Computed values

compound	symmetry	observed	method	remark	result
Mg3GaN3	P2/m	-	HSEsol	-	calculated smallest direct gap 2.78 eV; crystal density 3.68 g/cm³; energy above the lowest-energy combination of other phases 19 meV atom⁻¹
Pb7Mn2Si6O21	P-1	-	DFT-HSE06	-	calculated smallest direct gap 3.75 eV
HgGaAlSiAs4	I-4	-	DFT-HSE06	-	calculated smallest direct gap 1.41 eV; calculated band gap including spin-orbit coupling 1.31 eV; crystal density 5.55 g/cm³; energy above the lowest-energy combination of other phases 14 meV atom⁻¹
Pb2TeI2	R-3m	-	DFT-HSE06	-	calculated smallest direct gap 2.00 eV
α-PbO	P4/nmm	smallest direct gap = 2.84 eV (300 K, optical absorption)	DFT-HSE06	-	calculated smallest direct gap 3.21 eV
Mg2SiSe4	I-4	-	DFT-HSE06	-	calculated smallest direct gap 3.36 eV
cubic HfO2	Fm-3m	HfO2 (phase not stated): smallest direct gap = 5.9 eV	DFT-HSE06	-	calculated smallest direct gap 5.43 eV
GeSiBr	P-3m1	-	DFT-HSE06	-	calculated smallest direct gap 1.63 eV
CaSn4Te5	I4/m	-	DFT-HSE06	-	calculated smallest direct gap 0.95 eV
Li5MgNbP4	P-42m	-	DFT-HSE06	-	calculated smallest direct gap 1.63 eV; crystal density 2.35 g/cm³; energy above the lowest-energy combination of other phases 192 meV atom⁻¹
Cs6Cr7Te10	Amm2	-	DFT-HSE06	-	calculated smallest direct gap 1.80 eV
CdSi7As2	I-4m2	-	DFT-HSE06	-	calculated smallest direct gap 0.40 eV
Li2Zn2InGaP4	P-4m2	-	DFT-HSE06	-	calculated smallest direct gap 1.47 eV; crystal density 4.05 g/cm³; energy above the lowest-energy combination of other phases 16 meV atom⁻¹
InAlF6	R-3	-	DFT-HSE06	-	calculated smallest direct gap 7.79 eV; calculated band gap including spin-orbit coupling 7.75 eV
BiInO3	Pnma	-	r2SCANh	-	calculated smallest direct gap 3.85 eV; calculated band gap including spin-orbit coupling 3.42 eV; crystal density 9.07 g/cm³
Li5Au3Ti4O12	C2/m	-	DFT-HSE06	-	calculated smallest direct gap 1.94 eV; crystal density 6.65 g/cm³
LiMgScWN4	Pc	-	DFT-HSE06	-	calculated smallest direct gap 3.62 eV; calculated band gap including spin-orbit coupling 3.22 eV
GaAl4As5	Cmc21	-	DFT-HSE06	-	calculated smallest direct gap 2.25 eV; calculated band gap including spin-orbit coupling 2.06 eV; crystal density 3.99 g/cm³; energy above the lowest-energy combination of other phases 8 meV atom⁻¹
Ca2V2O7	P-1	-	r2SCAN+U	-	calculated smallest direct gap 3.90 eV
TmCuZnS3	P-1	-	DFT-HSE06	4f levels left out	calculated smallest direct gap 2.94 eV; calculated band gap including spin-orbit coupling 2.90 eV
Li2Sn2Te3	R-3m	-	DFT-HSE06	-	calculated smallest direct gap 0.70 eV
zinc-blende AgI	-	band gap = 2.8 eV (zincblende)	DFT-HSE06	-	calculated smallest direct gap 2.50 eV
HfSnO4	Pmc2_1	-	PBE0	-	calculated smallest direct gap 5.16 eV; calculated band gap including spin-orbit coupling 5.16 eV; crystal density 7.24 g/cm³; energy above the lowest-energy combination of other phases 130 meV atom⁻¹
SnO2	Pbca	SnO2 (rutile, P42/mnm): band gap = 3.8 eV (powder, UV-vis-NIR diffuse reflectance)	DFT-HSE06	-	calculated smallest direct gap 3.08 eV
Si2CN4	P63/m	-	DFT-HSE06	-	calculated smallest direct gap 3.75 eV
Ga3OCl4	P-1	-	DFT-HSE06	-	calculated smallest direct gap 4.54 eV
MgAl2SiAs4	I-42m	-	DFT-HSE06	-	calculated smallest direct gap 2.00 eV; crystal density 3.64 g/cm³; energy above the lowest-energy combination of other phases 8 meV atom⁻¹
Sc2Si2O7	P2_1/c	-	r2SCAN+rVV10	-	calculated smallest direct gap 4.65 eV
CuAl3SiAs4Se	P1	-	DFT-HSE06	-	calculated smallest direct gap 2.11 eV
GaSCl	Pnnm	-	HSE06+D3	-	calculated smallest direct gap 4.37 eV; crystal density 3.26 g/cm³; energy above the lowest-energy combination of other phases -23 meV atom⁻¹
NbO2	P21/c	-	DFT-HSE06	-	calculated smallest direct gap 1.57 eV
KTP-type TlTiO(AsO4)	-	-	DFT-HSE06	-	calculated smallest direct gap 4.15 eV